DFT results

Q: What does SCAN give for Sr₂Ta₂O₇ (Cmc2₁, no. 36) (+1.5% [010] uniaxial strain)?
A: The calculated bandgap is 3.35 eV.
In the lab, unstrained Sr2Ta2O7 (Cmcm) shows a band gap of 4.6 eV.

Q: What does DD-r2SCANH give for K₂TeO₂F₄ (I4/m, no. 87) (at the lattice parameters of Rb₂TeO₂F₄)?
A: The calculated bandgap is 8.74 eV.

Q: What does HSE06+D3(BJ) give for La₂SbBr₂ (P3̄m1, no. 164)?
A: The calculated bandgap is 0.00 eV.

Task: estimate the DFT (r2SCAN) result for TaCo6Ti5 (Cmmm).
Answer: calculated bandgap 0.00 eV

Q: What does DFT (r2SCAN) give for AlGeSb (P3̄m1, no. 164)?
A: The calculated bandgap is 0.00 eV.

Q: What does DFT (PBEsol) give for RuCo₈ (I4/mmm, no. 139)?
A: The calculated bandgap is 0.00 eV.

Q: What does hybrid DFT (HSE06) give for V₄Mo₃Ru₂ (P3̄m1, no. 164) (at 4 GPa)?
A: The calculated bandgap is 0.00 eV.

Q: What does DFT (PBEsol) give for Sc6C3N2 (R-3m)?
A: The calculated bandgap is 0.00 eV.

Task: estimate the hybrid DFT (HSE06) result for HgSnBi (I4mm, no. 107).
Answer: calculated bandgap 0.00 eV

Task: estimate the MS-B86bl result for Zr₃NO (R3̄, no. 148) (under +3.38% shear between [11̄00] and [0001]).
Answer: calculated bandgap 0.00 eV

Q: What does TM give for NiNa₂Mn₂O₆ (R3, no. 146) (at the lattice parameters of NiAg₂Mn₂O₆)?
A: The calculated bandgap is 1.38 eV.

Q: What does DFT (LDA) give for HfV₂C₂ (Immm, no. 71)?
A: The calculated bandgap is 0.00 eV.

Task: estimate the hybrid DFT (HSE06) result for CdCN2 (P21/c) (on the lattice of HgCN2).
Answer: calculated bandgap 3.67 eV

Task: estimate the MS1 result for Co₂NiPd (P4/nmm, no. 129).
Answer: calculated bandgap 0.00 eV

Q: What does HISS give for CoRu₅Sn₆ (C2/m, no. 12)?
A: The calculated bandgap is 0.00 eV.

Task: estimate the hybrid DFT (HSE06) result for Cs₂ThCl₆ (Fm3̄m, no. 225).
Answer: calculated bandgap 6.62 eV

Task: estimate the TM result for 1T-VTe₂ (P3̄m1, no. 164) (-0.5% [0001] uniaxial strain).
Answer: calculated bandgap 0.00 eV

Task: estimate the DFT (PBEsol) result for CuInW₂Se₈ (C2/c, no. 15).
Answer: calculated bandgap 0.00 eV

Task: estimate the GW (G₀W₀@PBEsol) result for Zr3TiO8 (P-43m) (at 2.5 GPa).
Answer: calculated bandgap 5.43 eV

Task: estimate the HSE12s result for La2CI2 (P-3m1) (on the lattice of Y2CI2).
Answer: calculated bandgap 0.53 eV

Q: What does hybrid DFT (HSE06) give for FeIr4In3 (P4/mmm) (on the lattice of FeIr4Al3)?
A: The calculated bandgap is 0.00 eV.

Q: What does TASK give for Ca3SO6 (R-3)?
A: The calculated bandgap is 5.46 eV.

Q: What does SOGGA11 give for NaTlRuF₆ (F4̄3m, no. 216)?
A: The calculated bandgap is 0.00 eV.

Q: What does M06-2X give for K2SI3Br3 (Fmm2) (+0.8% biaxial strain in the (001) plane)?
A: The calculated bandgap is 3.51 eV.